Simulation summary

Task: estimate the DFT (PBE) result for an In-for-Pb substitution (In_Pb) in Pb₂ZrTiO₆ [Pmm2, orthorhombic] (1 out of 6).
Answer: net magnetic moment of the simulation cell (spin only) 1 μ_B

Q: What does DFT (PBE) give for a (110)-oriented surface of NiSi [Pmmn, orthorhombic] (11.0 Å thick layer)?
A: The mean density of states in a window of roughly ±0.2 eV centred on E_F is 0.224 states/eV per atom.

Q: What does DFT (PBEsol) give for a (101̄0)-oriented surface of GaN (5.5 Å thick layer)?
A: The electron affinity (EA) is 3.86 eV.
As measured, it has an electron affinity of 4.06 eV ((10-10) face, scanning tunnelling spectroscopy in vacuum).

Q: What does DFT (PBE) give for a neutral Ge vacancy (V_Ge) in ilmenite-type ZnGeO₃ [R3̄, rhombohedral] (40-atom host supercell, chemical potentials taken from the elemental phases)?
A: The energy of formation is 9.79 eV.

Q: What does DFT-LDA give for the (11-20) surface of MgScAlO4 [R3m] (8.1 Å film)?
A: The electron affinity (EA) is 2.36 eV.

Task: estimate the RPBE result for a (0001)-oriented surface of C40 VSi₂ (10.6 Å thick layer).
Answer: total magnetic moment per atom 0.21 μB per atom

Q: What does vdW-DF give for LiFe2ZnAs2 [Pmma]?
A: The mean density of states in a window of roughly ±0.4 eV centred on E_F is 0.572 states/eV per atom.

Task: estimate the DFT (r2SCAN) result for the (010) surface of TiNbB2 [Amm2] (8.2 Å film).
Answer: mean density of states in a window of roughly ±0.2 eV centred on E_F 0.657 states/eV per atom

Task: estimate the hybrid DFT (HSE06) result for a (110)-oriented surface of coloradoite (HgTe) (13.8 Å thick layer).
Answer: calculated E_gap 0.87 eV
Experiment gives bulk HgTe (F-43m) a band gap of 0 eV (a semimetal, at an unstated temperature).

Task: estimate the DFT (PBEsol) result for SrAg2 [Imma].
Answer: length of lattice vector a 4.748 Å, cell parameter along the b axis 7.564 Å and unit cell dimension c 8.190 Å
When it is measured, a = 4.817, b = 7.71, c = 8.263 Å (diffraction, on the paper's own axes).

Q: What does DFT (PBEsol) give for a (100)-oriented surface of Ni₂MnGa [I4/mmm, tetragonal] (7.5 Å thick layer)?
A: The surface energy γ is 2.13 J m⁻².

Q: What does AM05 give for TiN?
A: The mean density of states in a window of roughly ±0.4 eV centred on E_F is 0.410 states/eV per atom.

Task: estimate the DFT (PBEsol) result for an ultrathin sheet of InGaSeTe.
Answer: length of lattice vector a 4.008 Å and vertical height h between the lowest and highest atoms 5.204 Å

Q: What does MACE-MPA-0 (machine-learned potential) give for a (110)-oriented surface of PtAl [P4/mmm, tetragonal] (18.1 Å thick layer)?
A: The surface energy γ is 0.81 J m⁻².

Q: What does PET-MAD-S 1.6 (machine-learned potential) give for an ultrathin sheet of NbWMoS₆ [Cm, monoclinic] (layer number N = 1) (remark: doubtful: it includes the strain energy of another functional's geometry)?
A: The formation energy per atom is -1.05 eV/atom.

Q: What does PBE+D3 give for Ge substituting for Al in InGaAlN3 [P3m1] (1 in 4) (remark: doubtful: it includes the strain energy of another functional's geometry)?
A: The substitution energy E_sub is 3.37 eV.

Q: What does PBE+D3(BJ) give for an ultrathin sheet of BiSbSeTe₂ [R3m, rhombohedral] (layer number N = 1) (remark: doubtful)?
A: The ionization energy is 4.96 eV.

Q: What does DFT (PBE) give for a (101̄0)-oriented surface of hexagonal close-packed Al (9.8 Å thick layer)?
A: The vacuum work function is 4.12 eV.
Experimentally, Al (phase not stated) has a work function of 4.3 eV (typical, very clean surface).

Task: estimate the LAK result for a (100)-oriented surface of Ag₂PdO₂ [Immm, orthorhombic] (10.7 Å thick layer) (remark: doubtful: it includes the strain energy of another functional's geometry).
Answer: surface energy γ 1.25 J m⁻²

Task: estimate the mBJ result for a P-for-C substitution (P_C) in MgC₂ [I4/mmm, tetragonal] (1 out of 16) (remark: doubtful).
Answer: net magnetic moment of the simulation cell (spin only) 0.250 μ_B and highest spin magnetic moment among all atomic sites 0.031 μ_B

Task: estimate the DFT (PBEsol) result for a (010)-oriented surface of LiBeBO₃ [P1̄, triclinic] (4.0 Å thick layer).
Answer: ⟨d_NN⟩ 1.489 Å, film thickness t from the outermost nuclear positions 3.146 Å and minimum interatomic distance 1.314 Å

Task: estimate the DFT (r2SCAN) result for an ultrathin sheet of BiSbTe₃ [R3m, rhombohedral] (layer number N = 1) (remark: doubtful: it includes the strain energy of another functional's geometry).
Answer: formation energy per atom -0.18 eV/atom

Task: estimate the DFT (PBE) result for RuNiAl₃ [I4mm, tetragonal].
Answer: mean atomic volume 13.4 A^3/atom

Q: What does DFT (PBE) give for a Pb-for-In substitution (Pb_In) in InAl₃C₃ [P6̄m2, hexagonal] (1 out of 4)?
A: The substitution energy E_sub is 0.71 eV.

Task: estimate the DFT (PBEsol) result for the (001) surface of PdNiSi2 [P21] (4.6 Å film).
Answer: surface energy γ 0.90 J m⁻²

Q: What does DFT-LDA give for Hf [Cmcm, orthorhombic]?
A: The mean density of states in a window of roughly ±0.4 eV centred on E_F is 0.945 states/eV per atom.

Q: What does DFT (r2SCAN) give for Ge4TeSe3 [R3m] (remark: doubtful: it relaxed to a cell whose proportions differ from the given one's by over 8%)?
A: The mean atomic volume is 25.1 A^3/atom.

Task: estimate the GLLB-SC result for an ultrathin sheet of Hf₃ZrSe₆S₂.
Answer: conduction-band effective mass 0.39 mₑ

Task: estimate the DFT (PBE) result for a N-for-O substitution (N_O) (6-fold site) in K₂O [P3̄, trigonal] (1 out of 9) (remark: doubtful).
Answer: calculated widest band gap in the vicinity of the Fermi level 0.582 eV and calculated energy separation between the highest filled and lowest empty states 0.507 eV

Task: estimate the DFT-LDA result for a (001)-oriented surface of LaYO₃ [C2/m, monoclinic] (11.4 Å thick layer).
Answer: surface energy γ 0.93 J m⁻²

Task: estimate the r2SCAN+SOC result for a (111)-oriented surface of α′-Ag₃In (4.9 Å thick layer) (remark: doubtful: it includes the strain energy of another functional's geometry).
Answer: surface energy γ 0.72 J m⁻²

Q: What does revPBE+D3(BJ) give for NaPb₃ [Pm3̄m, cubic] (remark: doubtful)?
A: The average Fermi velocity is 6.486 10⁵ m/s.